First-principles data

Calculations on MgPdGa [P-6m2] with PET-OMat-S (machine-learned potential) yield a lowest optical-branch frequency at the BZ center (negative for an imaginary mode) of 72.17 cm⁻¹.

Calculations on WAu$_{5}$ [P2/m] with HSE06 (remark: doubtful: the cells may be in different spin or electronic states, so their differences needn't come from the stated change) yield an average volume per atom of 17.1 Å³ per atom.

Calculations on CoCu$_{2}$Ni [C2/m] with HSE03 yield a net magnetization of 0.72 μB per atom.

With rVV10, we obtain for HfZrZnIn [I4/mmm] (at 5 GPa) a calculated energy band gap of 0.00 eV.

With HSE06, we obtain for Zn$_{6}$Se$_{5}$O [Pm] an average volume per atom of 21.0 Å³ per atom.

Calculations on thortveitite-type Cd$_{2}$V$_{2}$O$_{7}$ with PBEsol yield an arithmetic mean of the Voigt and Reuss shear moduli of 27.98 GPa, an isotropic Young's modulus in the Voigt–Reuss–Hill (VRH) scheme of 76.34 GPa, a Poisson's ratio (Hill) of 0.364, an aggregate compressional wave velocity V$_{P}$ of 5.271 km s⁻¹ and a polycrystalline transverse sound velocity of 2.436 km s⁻¹.

Calculations on MgHe$_{2}$TiF$_{6}$ [Fm-3m] with PBEsol yield an average volume per atom of 11.5 Å³ per atom.

With rVV10, we obtain for Re$_{2}$MoS$_{4}$SeTe [Cm] an alloy formation enthalpy from the Cm parent compounds Mo$_{3}$S$_{4}$SeTe and Re$_{3}$S$_{4}$SeTe of -27.40 meV per atom.

Calculations on CsTaOBrCl$_{3}$ [P1] with HSE06+D3(BJ) yield an average volume per atom of 26.5 Å³ per atom.

Measurements on unstrained GaP (F-43m) find a volume of 20.24 Å³/atom (diffraction). Calculations on wurtzite GaP (biaxially strained by -0.75% in the (11-20) plane) with r2SCAN yield an average volume per atom of 20.0 Å³ per atom.

Calculations on Na$_{2}$HgTe$_{2}$ [I4/mmm] with PBEsol yield an average volume per atom of 35.9 Å³ per atom.

Calculations on ordered ZnSe$_{0.8}$Te$_{0.2}$ [I-4m2] (biaxially strained by +1% in the (100) plane) with HSEsol yield a calculated energy band gap of 1.88 eV.

Calculations on Au$_{2}$HPS$_{4}$ [P1] with PET-MAD-S 1.6 (machine-learned potential) yield a bulk modulus K of 6 GPa.

With r2SCAN, we obtain for MgZr$_{2}$Ti [P4/mmm] a formation energy per atom of -0.01 eV atom⁻¹.

With HSE06, we obtain for CdHe2SnF6 [Fm-3m] a lowest optical-branch frequency at the BZ center (negative for an imaginary mode) of 33.45 cm⁻¹.

With HSE06, we obtain for SrI2 [R-3m] a calculated energy band gap of 4.63 eV.

Calculations on Zn$_{2}$In$_{2}$O$_{5}$ [R3m] with SCAN+rVV10 (remark: doubtful: it includes the strain energy of another functional's geometry) yield a formation energy per atom of -1.71 eV atom⁻¹.

Calculations on ZnP$_{2}$ [P-3m1] with r2SCAN+rVV10 yield a lowest optical-branch frequency at the BZ center (negative for an imaginary mode) of 134.9 cm⁻¹.

Calculations on BaCaTi2O6 [R3] with r2SCAN yield a formation energy per atom of -3.33 eV atom⁻¹.

With PBEsol, we obtain for ScK2RbCl6 [R-3, #148] (+1% uniaxial strain along [11-20]) a lowest optical-branch frequency at the BZ center (negative for an imaginary mode) of 56.78 cm⁻¹, a ⟨ε$_{∞}$⟩ of 2.603 and a n$_{avg}$ (long-wavelength limit, mean over directions) of 1.613.

As measured, BeSe (F-43m) has a band gap of 4.0 eV. Calculations on zinc-blende BeSe [F-43m] with LAK yield a calculated energy band gap of 3.56 eV.

Calculations on Ni$_{8}$B$_{3}$C [P422] with SevenNet-l3i5 (machine-learned potential) (remark: without LO-TO splitting) yield a highest phonon wavenumber at q = 0 (without LO–TO splitting) of 538 cm⁻¹.

With r2SCAN, we obtain for Sr$_{2}$AgO$_{2}$Cl [R-3m] a crystal density of 4.358 g/cm^3, a mean nearest-neighbour distance of 2.341 Å, a unit cell dimension a of 3.988 Å, a lattice parameter c of 29.09 Å and an average Cl-site bond length (6 nearest neighbors) of 3.140 Å.

Calculations on Zr$_{3}$AlC$_{2}$N$_{2}$ [P3m1] with AM05 yield an average volume per atom of 13.7 Å³ per atom.